DFT results

With SevenNet-l3i5 (machine-learned potential), we obtain for ZrMoSi4 (space group P2) (+1.6% axial strain in the [001] direction) a volume of 15.1 Å³/atom. With PBEsol, we obtain for SrNiOTe (space group Cmcm) a volume of 20.7 Å³/atom. When unstrained GeTe (Fm-3m) is measured, the volume is 27.27 Å³/atom (diffraction). Calculations on alpha-GeTe (space group R3m) (-1% biaxial strain in the (11-20) plane) with PBE yield a volume of 28.3 Å³/atom. As measured, Sb2Te3 (R-3m) has a volume of 31.24 Å³/atom (diffraction). Calculations on Sb2Te3 (space group Pnma) with r2SCAN+D3(BJ) yield a volume of 33.5 Å³/atom.